DFT results

VS3 (space group P-1) by LDA (remark: doubtful: it includes the strain energy of another functional's geometry) → formation energy -0.84 eV/atom
tetragonal In8RhLa2 (space group P4/mmm, tetragonal), +2.25% shear deformation between [001] and [110] by PBEsol → DOS within ~0.4 eV of E_F 0.416 states/eV per atom, E_strain 1.496 meV per atom, τ_shear 0.876 GPa
In5N4P (space group R3m) by vdW-DF → DOS within ~0.2 eV of E_F 0.067 states/eV per atom
hexagonal Al3Ti2Hf2 (space group P6/mmm, hexagonal) by PBEsol → volume 17.2 Å3/atom
monoclinic Bi2Ba2O5 (space group P2_1/c, monoclinic), -0.75% uniaxial deformation along [010] by r²SCAN → unit-cell edge length a 7.432 Å, lattice parameter b 7.485 Å, c 6.206 Å, ρ_calc 7.569 g/cm^3, average distance from each atom to its closest neighbor 2.209 Å, minimum first-shell distance around Ba 2.570 Å [expt.: Bi2Ba2O5 (P21/c): a = 7.341, b = 7.579, c = 6.072 Å (synchrotron X-ray and neutron powder diffraction, on the paper's own axes)]
LiAgIn2Se4 (space group I-4) by PBEsol → computed E_gap 0.76 eV
tetragonal GaRuMn2N (space group P4/mmm, tetragonal) by rSCAN → DOS within ~0.2 eV of E_F 0.658 states/eV per atom, spin polarization ratio near the Fermi energy -26.18 %, max. atomic spin moment m_s 2.532 μB
beta-cristobalite SiO2 (space group I-42d, tetragonal) by PBEsol → ε_s 3.9 [expt.: SiO2 (amorphous): static permittivity 3.78 (298 K)]
rhombohedral ScBiO3 (space group R3m, rhombohedral) by r²SCAN → volume 14.7 Å3/atom [expt.: ScBiO3 (C2): volume 13.73 Å³/atom (diffraction)]
Ca2FePbO6 (space group I4/m) by LDA (remark: not the ground state) → computed E_gap 0.00 eV
triclinic C18H12N4 (space group P-1, triclinic), (001) biaxial strain, ε = -1.5% by non-SCC DFTB+LJ (tight binding) (remark: doubtful) → average electron effective mass 6.90 m_e
monoclinic SnMnS4 (space group P2/m, monoclinic), AFM, alternating (001) planes by BEEF-vdW → net magnetization 0.00 μB per atom
orthorhombic Co4CO (space group Fdd2, orthorhombic) by r²SCAN (remark: doubtful: it includes the strain energy of another functional's geometry) → formation energy 0.00 eV/atom
trigonal RaAs2O6 (space group P-31m, trigonal) by PET-MAD-S 1.6 (machine-learned potential) (remark: without LO-TO splitting) → maximum zone-center phonon frequency (no LO-TO splitting) 710 cm-1
trigonal TaTiScO6 (space group P-31c, trigonal) by SevenNet-0 (machine-learned potential) → volume 11.7 Å3/atom
monoclinic Y4CNS2 (space group P2/m, monoclinic), (001) biaxial strain, ε = +0.8% by HSE06 → computed E_gap 0.00 eV
orthorhombic Ga3Co4Cr (space group Pmmm, orthorhombic) by r²SCAN (remark: doubtful) → volume 11.7 Å3/atom
orthorhombic SnCdAg2S2Se2 (space group Ama2, orthorhombic) by r²SCAN → DOS within ~0.4 eV of E_F 0.260 states/eV per atom, relative energy vs. Fmm2 ordering 95.66 meV per atom
CuAu5In2 (space group Pmm2) by r²SCAN → d_max from In to its first coordination shell 3.028 Å
CrPt9Au2 (space group P4/mmm), on the lattice of CrPt9Cu2 by HISS → computed E_gap 0.00 eV
rhombohedral InCaBr3 (space group R3m, rhombohedral) by PET-OMAD-S (machine-learned potential) → volume 36.3 Å3/atom
monoclinic C24H28N2O4 (space group C2/c, monoclinic) by optB88-vdW → average electron effective mass 1.87 m_e
triclinic GaKBr6 (space group P1, triclinic), -3% uniaxial deformation along [001] by HSE06 → computed smallest direct gap 3.448 eV
monoclinic Si3C4 (space group C2/m, monoclinic), +4.5% shear deformation between [100] and [010] by PET-OMat-S (machine-learned potential) → E_strain 11.34 meV per atom, τ_shear 7.985 GPa